Within r2SCAN+rVV10, BeNF7 (Cmc21) is found to have an average volume per atom of 11.9 Å^3/atom.
Cu2O (Pn-3m) was studied in r²SCAN, where its fractional contribution of intermode tunnelling to κ$_{ph}$ at T = 300 K from the phonon Boltzmann equation in r2SCAN equals 6 %, its lattice thermal conductivity anisotropy ratio κ$_{max}$/κ$_{min}$ at 300 K (BTE, r2SCAN) equals 1.00, its lattice thermal conductivity along the least conductive direction at 300 K (BTE, r2SCAN) equals 3.84 W/(m·K), its r2SCAN average phonon linewidth-to-frequency ratio at 300 K equals 3.5 %, its largest principal value of the r2SCAN BTE lattice thermal conductivity tensor at 300 K equals 3.84 W/(m·K) and its r2SCAN BTE mean free path Λ$_{50}$ at 50% thermal conductivity accumulation at 300 K equals 6.2 nm.
Zr$_{2}$Ag (#139) was studied in r²SCAN, where its electron-phonon resistivity at 300 K equals 26.6 uOhm cm.
Within GGA-PBE, PbLaTe (P4/nmm) is found to have an average volume per atom of 32.9 Å^3/atom.
HgZn(SCN)4 (I-4) was studied in HSE, where its calculated lowest direct bandgap equals 3.94 eV.
Hf$_{6}$Cu$_{8}$Be$_{15}$ (#225) was studied in r2SCAN, for the best-conducting or the mean polarisation (remark: above a zero of ε1 at 1.04 eV that is too damped to count), where its lowest plasmon energy for the most conductive or the average polarisation equals 19.28 eV.
CsYHgTe$_{3}$ (#63) (gap: own, wavelength: 2000, thickness: 500) was studied in r2SCAN+rVV10 with independent particles and r2SCAN+rVV10's gap, where absorption reaches 1 per μm, where its photon energy at which the absorption coefficient reaches 1 μm⁻¹ equals 1.52 eV.
CsTi$_{2}$Cu$_{2}$As$_{3}$ (#115) was studied in r²SCAN, where its magnetic moment equals 0.08 μ_B/atom.
Within r2SCAN+rVV10, LiSbTe$_{2}$ (#166) is found to have a ρ of 5.66 g/cm3, an E$_{compound}$ − E$_{competing}$ phases of 19 meV atom⁻¹ and an atomization energy per atom of 2.84 eV/atom.
Within r2SCAN+rVV10, CsCuF$_{4}$ (#123) (NSP calculation) is found to have a heat of formation of -2.20 eV/atom.
SrMgHF$_{3}$ (#36) was studied in r²SCAN, where its magnetic moment equals 0.00 μ_B/atom.
Within HSE, Ba4CdZnAs4 (I222) is found to have a calculated bandgap energy of 1.22 eV.
Bi$_{2}$S$_{2}$IBr (#25) was studied in HSE06+D3, where its calculated bandgap energy equals 1.84 eV.
Experiment gives AgO (C2/c) a volume of 13.33 Å³/atom (diffraction). Within r2SCAN+rVV10, rocksalt AgO is found to have an average volume per atom of 12.1 Å^3/atom.
Li5P (P6/mmm) was studied in r²SCAN, where its magnetic moment equals 0.00 μ_B/atom.
Experimentally, PbS (Fm-3m) has a volume of 25.91 Å³/atom (150 K, diffraction). PbS (#63) was studied in GGA-PBEsol, where its average volume per atom equals 25.1 Å^3/atom.